Simulation summary

NiCo3Ge4 (Pm), in the Ir3NiGe4 lattice by DFT (r2SCAN) => mean NN distance 2.419 Å, average distance from the Co site to its 10 nearest neighbors 2.685 Å
La2Rh3Ag (R-3m) by hybrid DFT (HSE06) => volume 19.4 Å³ per atom
PbZnY (P63/mmc) by r²SCAN+rVV10+SOC => volume 23.6 Å³ per atom
TiTeSe2 (Pm), ε_[100] = +2.4%, uniaxial by rev-vdW-DF2 (remark: doubtful: the average over energy may be far from the value at the Fermi level itself, and can even change the other way) => density of states within about 0.2 eV of the Fermi energy 0.226 states/eV per atom
Zn3Fe2Ge (P63/mmc) by DFT (r2SCAN) => formation energy 0.24 eV/atom
ZnCl2, sheet, biaxial in-plane strain ε = +1.5% by DFT (PBEsol) => calculated E_gap 4.56 eV
wurtzite InAs (P63mc) by optB88-vdW => volume 29.5 Å³ per atom; vs experiment: InAs (F-43m): volume 27.79 Å³/atom (diffraction)
ordered Ga0.75Al0.25Te0.25Se0.75 (P3m1) by HSE06+D3 => calculated E_gap 1.45 eV
K2SiAs2 (Ibam) by mTASK (remark: doubtful) => harmonic average of the effective mass of holes over crystal directions 1.252 m₀
Al4Cu2Ni (Cmmm) by HSEsol => bulk elastic modulus 132 GPa
LiBi (R-3m) by DFT (r2SCAN) => density of states within about 0.2 eV of the Fermi energy 0.337 states/eV per atom, mean magnitude of the group velocity on the Fermi surface 10.15 10⁵ m/s
CaCu (Pm-3m) by hybrid DFT (HSE06) => calculated E_gap 0.00 eV
Pt4Cu2Se3S3 (P3m1) by DFT (r2SCAN) => density of states within about 0.4 eV of the Fermi energy 0.301 states/eV per atom
ordered InGaSn0.5Ge0.5Se3 (Amm2), under biaxial strain of +2.25% in the (001) plane by hybrid DFT (HSE06) => density of states within about 0.4 eV of the Fermi energy 0.345 states/eV per atom
PtCr2WC (P4/mmm), in the WCr2PtN lattice by hybrid DFT (HSE06) => net spin moment 0.00 μB per atom
ordered Cd0.375Hg0.625S0.5Se0.5 (P3m1) by Stillinger-Weber (force field) => volume 26.4 Å³ per atom
GaCu6Sb (Pmm2), at a pressure of 15 GPa by r²SCAN+D3(BJ) => density of states within about 0.2 eV of the Fermi energy 0.241 states/eV per atom
AlCuBe2Te4 (I-42m) by DFT (PBEsol) => elastic tensor component C13 44.97 GPa, elastic tensor component C33 90.05 GPa, elastic tensor component C44 41.45 GPa, Voigt-Reuss-Hill Poisson ratio ν_VRH 0.272, aggregate compressional wave velocity VP 4.392 km/s, S-wave velocity of the polycrystalline material 2.459 km/s
CuCNSe (P63mc) by SevenNet-0 (machine-learned potential) => GH 8.13 GPa, polycrystalline Young's modulus (Hill) 22.51 GPa, elastic tensor component C11 31.50 GPa, elastic tensor component C12 21.64 GPa, elastic tensor component C13 29.82 GPa, elastic tensor component C33 118.0 GPa
AgCu2RhMg4 (R-3m) by SevenNet-0 (machine-learned potential) => bulk elastic modulus 77 GPa
AgPbTeF (P4/nmm) by DFT (r2SCAN) => formation energy -1.11 eV/atom
C12H30I4N2 (C2/m), at 3 GPa by DFT (PBEsol) (remark: doubtful: the cell isn't fully relaxed) => electron effective mass m* 1.29 m₀
Sn2Hf3 (P4/mbm) by DFT (r2SCAN) => bulk elastic modulus 121 GPa
As4Te3 (R-3m) by DFT-LDA => density of states within about 0.2 eV of the Fermi energy 0.069 states/eV per atom